Calculations on In3Al2GaSb6 (P31m, No. 157) (+0.75% biaxial strain parallel to (0001)) with PBE0-1/3 yield a theoretical smallest valence-to-conduction band gap at the same k-point of 1.859 eV, an E(ε) − E(0) of 1.306 meV/atom and an average of the two in-plane principal stresses (tension taken as positive) of 0.869 GPa.

With DFT-LDA, we obtain for KNaCdSe2 (I-4m2, No. 119) a direction-averaged hole mass mh (harmonic mean) of 0.258 m₀, a VRH shear modulus G of 10.12 GPa, an E_Hill of 27.42 GPa, a single-crystal elastic constant C11 of 62.62 GPa and a single-crystal elastic constant C12 of 16.88 GPa.

Calculations on NiGe (P213) (on the lattice of NiSi) with HSE12s yield a frequency of the lowest Γ-point optical mode (negative values denote imaginary frequencies) of 107.0 cm⁻¹.

With r²SCAN, we obtain for AuGaSiSe4 (I-4, No. 82) (remark: without LO-TO splitting) a highest phonon wavenumber at q = 0 (without LO–TO splitting) of 411 cm⁻¹.

Calculations on Hf2TaVS4Se4 (C2/m) with r2SCAN+rVV10 yield a formation energy from the elements of -1.35 eV per atom.

With LC-ωPBE, we obtain for NaPbIrH6 (F-43m, No. 216) (remark: without LO-TO splitting) a highest phonon wavenumber at q = 0 (without LO–TO splitting) of 2087 cm⁻¹.

With optPBE-vdW, we obtain for monoclinic Ga2O3 (at a pressure of 15 GPa) a theoretical smallest valence-to-conduction band gap at the same k-point of 2.968 eV. In experiments on Ga2O3 (β, C2/m) at ambient pressure, the smallest direct gap is 4.9 eV (ARPES).

With DFT-LDA, we obtain for VIrPb (F-43m, No. 216) an effective mass of electrons of 0.37 m₀.

Calculations on InNbO4 (F-43m, No. 216) with DD-RSH-CAM yield a theoretical bandgap of 8.98 eV.

With HSE, we obtain for FeIn2Si (P63/mmc, No. 194) (remark: doubtful: it relaxed to a cell whose proportions differ from the given one's by over 8%) a mean density of states in a window of roughly ±0.2 eV centred on EF of 0.372 states/eV per atom, a spin polarization near the Fermi level of -7.63 % and a maximum local spin moment of 2.969 μ_B.

Calculations on LiLa2CuO2S2 (P-4m2, No. 115) (+1.6% biaxial strain in (100), no Poisson relaxation) with GGA-PBEsol yield an E(ε) − E(0) of 4.908 meV/atom and an average of the two in-plane principal stresses (tension taken as positive) of 2.873 GPa.

Calculations on Pb4SnSe2Te3 (R3m, No. 160) with GGA-PBEsol yield a theoretical bandgap of 0.24 eV.

Calculations on NaTlSeS2 (Cc, No. 9) with GGA-PBEsol yield an effective mass of electrons of 0.31 m₀.

Calculations on LaGaSe2 (P21, No. 4) with r²SCAN yield a volume per atom of 25.3 A^3/atom.

With r²SCAN, we obtain for SnCd2Hg2Se5 (I-4m2, No. 119) (remark: without LO-TO splitting) a highest phonon wavenumber at q = 0 (without LO–TO splitting) of 179 cm⁻¹.

Calculations on SnCl3 (R-3, No. 148) with rVV10 yield a formation energy from the elements of -1.01 eV per atom.

With vdW-DF-cx, we obtain for Zn2InAl2 (I4/mmm, No. 139) a volume per atom of 18.4 A^3/atom.

Calculations on SnSi3 (R3m, No. 160) with evGW@r2SCAN yield a theoretical bandgap of 0.73 eV.

Calculations on Pd7Co (Fm-3m, No. 225) with r²SCAN yield a mass per unit volume of 11.39 g/cm³, an avg. NN distance rNN of 2.746 Å, a unit-cell edge length a of 7.768 Å and a Co-site bond length averaged over the 12 nearest neighbours of 2.746 Å.

With HSE, we obtain for BaPt3 (R-3m, No. 166) (uniaxial [11-20] strain of -1.5%) (remark: without LO-TO splitting) a highest phonon wavenumber at q = 0 (without LO–TO splitting) of 173 cm⁻¹.

Calculations on Ga3AlSbAs3 (Pmm2, No. 25) with r2SCAN+SOC yield a theoretical smallest valence-to-conduction band gap at the same k-point of 0.635 eV.

Calculations on Cd4SSeTe2 (P-42m, No. 111) (sheared by +2.25% between the [001] and [100] axes) with GGA-PBEsol yield a theoretical smallest valence-to-conduction band gap at the same k-point of 0.403 eV.

Calculations on Pd6AgAu3Sn2 (Cm) with MS-PBEl yield a mean density of states in a window of roughly ±0.4 eV centred on EF of 0.317 states/eV per atom.

With r2SCAN+SOC, we obtain for HfTiCu (I4mm, No. 107) (uniaxial [100] strain of +3%) a mean density of states in a window of roughly ±0.2 eV centred on EF of 0.527 states/eV per atom, an average Fermi velocity of 3.296 10⁵ m/s, an E(ε) − E(0) of 6.436 meV/atom and a tension-positive uniaxial stress of 4.021 GPa.

Calculations on Au2SnSb (R-3m) (+1.5% biaxial strain in the (11-20) plane) with r²SCAN yield a volume per atom of 23.3 A^3/atom.

With r²SCAN, we obtain for LiZr3 (Cmcm, No. 63) a formation energy from the elements of 0.22 eV per atom.

With PET-OMat-S (machine-learned potential), we obtain for LaIrNi (P-6m2, No. 187) a bulk modulus B0 of 110 GPa.

Calculations on CsCdSb (P4/nmm, No. 129) with GGA-PBEsol yield a mean density of states in a window of roughly ±0.2 eV centred on EF of 0.108 states/eV per atom, a VRH shear modulus G of 10.41 GPa, an E_Hill of 26.36 GPa, a single-crystal elastic constant C11 of 41.73 GPa, a single-crystal elastic constant C12 of 8.96 GPa and a single-crystal elastic constant C13 of 11.53 GPa.

With GGA-PBEsol, we obtain for GaAl4P5 (I-4, No. 82) a speed of sound (shear waves, polycrystal) of 4.163 km s⁻¹ and a θD from elastic constants of 504.8 K.

With CAM-B3LYP, we obtain for MgCdZn2Se4 (I-42m, No. 121) a bulk modulus B0 of 58 GPa.

Calculations on double perovskite Ba2MgMoO6 with GGA-PBEsol yield a theoretical bandgap of 2.16 eV. Measurements on Ba2MgMoO6 (Fm-3m) find a band gap of 2.7 eV (powder, diffuse reflectance).

Calculations on Ca2MoO5 (C2) (at 6 GPa) with GGA-PBEsol (remark: without LO-TO splitting) yield a highest phonon wavenumber at q = 0 (without LO–TO splitting) of 813 cm⁻¹.